Calculated properties

formula; space group; case; method; result; measured
B2 Ba2 Cd1 O6; C2/m, monoclinic; +3% axial strain in the [010] direction; r²SCAN; "unit-cell parameter a 9.599 Å; unit-cell parameter b 5.536 Å; cell parameter along the c axis 6.481 Å; crystal density 5.540 g/cm3; nearest-neighbor distance averaged over all atoms 1.714 Å; shortest Ba–neighbor distance in the first coordination shell 2.738 Å"; B2 Ba2 Cd1 O6 (C2/m): a = 9.63 Å (on the paper's own axes)
Fe1 Ni5; P-6m2, hexagonal; -; r²SCAN; cell volume per atom 10.7 Å^3/atom; -
Ag1 Br1 Cl1; P2₁/m, monoclinic; -; vdW-DF3-opt2; cell volume per atom 25.6 Å^3/atom; -
Br6 Cs1 Li2 Sc1; R-3, rhombohedral; -; SCAN0; computed lowest direct band-gap energy E_dir 5.839 eV; -